Computed values

Formula; Space group; System; Functional; Remark; Result; measured
W3CoB3; Cmcm; -; PBE; -; total magnetic moment per atom 0.0 μB/atom; -
BaPbNb2O6; I4/mmm; -; LAK; -; calculated band gap 0.0 eV; -
HfSi5C6; Pm; -; r2SCAN; -; calculated band gap 1.5 eV; -
marcasite-type osmium diphosphide; -; -; PBEsol; -; calculated Eg^dir 1.136 eV; -
Hf3TiN4; Pm-3m; under uniaxial strain of +2.4% in the [111] direction; CHGNet 0.3.0 (machine-learned potential); -; "E(ε) − E(0) 2.347 meV/atom; σ (uniaxial, tension positive) 2.916 GPa"; -
ReSSe; R3m; -; PBE+D3(BJ); -; "N(E) within ~0.2 eV of EF 0.682 states/eV per atom; mean Fermi speed 3.567 10⁵ m/s"; -
Mo2SbS2; P21/m; -3% (001) biaxial strain, out-of-plane dimension fixed; r2SCAN; -; N(E) within ~0.2 eV of EF 0.292 states/eV per atom; -
hafnium zirconate (HfZrO4); P4/nbm; keeping the HfTiO4 lattice; HSE06; -; calculated band gap 5.4 eV; -
InAl2P3; P3m1; -; WC; -; hole effective mass mh* harmonically averaged over directions 0.295 m_0; -
PbZn2Se3; Immm; on the lattice of HgZn2Se3; PBEsol; -; N(E) within ~0.2 eV of EF 0.170 states/eV per atom; -
WC-type vanadium(IV) carbide; -; (0001) biaxial strain, ε = +1%; PBE; -; "N(E) within ~0.2 eV of EF 0.766 states/eV per atom; mean Fermi speed 2.663 10⁵ m/s; spin polarization ratio near the Fermi energy -7.07 %; largest local spin magnetic moment μ_spin 0.481 μ_B"; -
YScAlN3; Imm2; +3.6% uniaxial strain along [001], other dimensions held; r2SCAN; -; "average nearest-neighbor distance 2.183 Å; min. Y–1NN distance 2.332 Å; longest Y–neighbour distance in the first coordination sphere 2.439 Å"; -
bismuth antimonate (BiSbO4); Cmmm; under uniaxial strain of +1.6% in the [001] direction; PBE+D3; -; mean atomic volume 15 Å3/atom; unstrained BiSbO4 (C2/c): volume = 12.86 Å³/atom (293 K, diffraction)
HfZr4O10; I4/m; -; SevenNet-l3i5 (machine-learned potential); -; "modulus of rigidity (Hill average) 95.64 GPa; modulus of elasticity (Hill average) 252.7 GPa; C11 431.6 GPa; C12 158.3 GPa; C13 115.8 GPa; C33 473.2 GPa"; -
B2NP; R3m; (0001) biaxial strain, ε = +1%; PW91; -; calculated band gap 0.5 eV; -
Zr2O3S; Pmm2; -2% biaxial strain in the (001) plane; PBE; -; me* 0.64 m_0; -
vanadium(IV) telluride (VTe2); -; 2D slab, uniaxial ΔL/L0 = +1.5% along the in-plane direction orthogonal to a shortest lattice vector; LDA; doubtful; "N(E) within ~0.2 eV of EF 0.736 states/eV per atom; spin polarization ratio near the Fermi energy -16.13 %"; -
Si5C3Ge2; Cm; -; PET-OMat-S (machine-learned potential); -; mean atomic volume 14 Å3/atom; -
Ta8C3N5; Pmmm; Pmmm site ordering, fraction of unlike pairs = 58%; PBE; -; mean atomic volume 11 Å3/atom; -
Cd2SSe; P3m1; -; PBEsol; -; "cell parameter a 4.216 Å; c-axis length 6.883 Å; mass density 5.265 g/cm3; average nearest-neighbor distance 2.555 Å; min. S–1NN distance 2.527 Å; longest S–neighbour distance in the first coordination sphere 2.551 Å"; -
chalcopyrite lithium indium ditelluride; -; -; GW (G0W0@PBE); -; calculated Eg^dir 2.325 eV; band gap = 1.5 eV (tetragonal, direct)
ZrPtSe4; P-3m1; -; r2SCAN+rVV10; -; mean atomic volume 24 Å3/atom; -
MgCd2SeTe2; P3m1; under uniaxial strain of -2.4% in the [1-100] direction; GW (G0W0@PBE); -; calculated band gap 1.5 eV; -
SnGeSi2O8; P1; +1.2% biaxial strain in the (001) plane; r2SCAN; -; calculated Eg^dir 3.812 eV; -